Simulation summary

tungsten molybdenum sulfide WMoS4, two-dimensional (2D) nanosheet; DFT-PBEsol; E_f -0.75 eV atom⁻¹
trigonal Ga2SeS (P3m1), ordering with P3m1 symmetry, 0% of pairs unlike; PBE+D3(BJ); cell volume per atom 23.1 A^3/atom
hexagonal HfSiC2 (P6_3mc), -1.5% equibiaxial strain in (0001); DFT-PBEsol; cell volume per atom 12.8 A^3/atom
trigonal Ge7SiC8 (P3m1); rev-vdW-DF2; cell length a 2.989 angstrom; unit cell dimension c 26.69 angstrom; density ρ 5.085 g/cm3; mean nearest-neighbour (NN) spacing 1.891 angstrom; minimum first-shell coordination distance d_min of Si 1.834 angstrom; first-shell Si bond distance (max.) 1.910 angstrom
tausonite (strontium titanate), -1% equibiaxial strain in (001); PET-MAD-S 1.6 (machine-learned potential); cell volume per atom 11.8 A^3/atom; vs expt.: unstrained SrTiO3 (Pm-3m): volume 11.91 Å³/atom (diffraction)
Mg3CdZn2O6 (Cm), -2% biaxial strain in the (001) plane; DFT-PBE; first-shell O bond distance (max.) 2.208 angstrom; strain perpendicular to the (001) plane 2.114 %
B2 PdCu (Pm-3m); DFT-PBE (remark: doubtful); DOS within ~0.2 eV of E_F 0.692 states/eV per atom
cubic potassium hexachlorotellurate (Fm-3m); DFT-PBEsol; lowest Γ-point phonon frequency excluding acoustic modes (imaginary reported as negative) -49.09 cm-1
monoclinic magnesium mercury oxide Mg3HgO4 (P2/m); DFT-PBE; cell volume per atom 11.2 A^3/atom
monoclinic tungsten molybdenum oxide WMoO6 (P2_1), +2.4% biaxial (001) strain at constant perpendicular cell length; PBE0@PBE; theoretical minimum vertical band gap 3.401 eV
NiAs-type titanium arsenide, +0.8% equibiaxial strain in (0001); PET-MAD-S 1.6 (machine-learned potential); cell volume per atom 17.9 A^3/atom
Zn2PbSn (Pm), +2% biaxial strain in the (001) plane, other dimensions held; optB86b-vdW; theoretical electronic band gap 0.00 eV
trigonal ReHfS3Se (P3m1), sheared by +1.5% between the [1-100] and [0001] axes; PBE+D3(BJ); DOS within ~0.2 eV of E_F 0.475 states/eV per atom; strain energy per atom 0.146 meV per atom; shear component of the stress tensor 0.160 GPa
BaCaSn2O6 (P4/mmm); HSE06@PBE; theoretical electronic band gap 3.00 eV
orthorhombic hafnium tantalum zirconium silicide HfTaZr2Si4 (Pmmm), at the lattice parameters of HfTaTi2Si4; DFT-PBE; mean nearest-neighbour (NN) spacing 2.631 angstrom; mean distance between the zirconium site and the 12 closest atoms 2.833 angstrom
monoclinic AlB4N4Sb (Cm); rev-vdW-DF2; E_f -0.47 eV atom⁻¹
tetragonal SnGeSi14 (P-42m); HSE06@PBE; theoretical electronic band gap 0.87 eV
rhombohedral BiSbTe3 (R3m), uniaxial strain ε = -0.75% along [11-20]; PBE+D3(BJ); mean transverse strain ε_trans 0.243 %
orthorhombic niobium tungsten molybdenum sulfide Nb2WMoS8 (Pmm2), at the lattice parameters of Nb2WMoSe8; DFT (LDA) (remark: doubtful: the average over energy may be far from the value at the Fermi level itself, and can even change the other way); DOS within ~0.4 eV of E_F 0.424 states/eV per atom
4H-cadmium iodide (P6_3mc); PET-MAD-S 1.6+D3(BJ) (machine-learned potential); cell volume per atom 35.6 A^3/atom; vs expt.: CdI2 (P3m1): volume 35.47 Å³/atom (diffraction)
trigonal Zn3CdS2Se2 (P3m1); DFT-PBEsol; hole effective mass (harmonic mean over directions) 0.351 m₀
monoclinic tungsten molybdenum selenide WMoSe4 (P2_1/m), uniaxial strain ε = +1.2% along [100]; PBE+D3(BJ); strain energy per atom 1.631 meV per atom; σ (uniaxial, tension positive) 2.203 GPa
ScIn2AlO6 (R3), +2% uniaxial strain along [1-100]; DFT-PBEsol; mean transverse strain ε_trans -0.643 %
trigonal HgZnSTe (P3m1); DFT-PBE; cell volume per atom 28.2 A^3/atom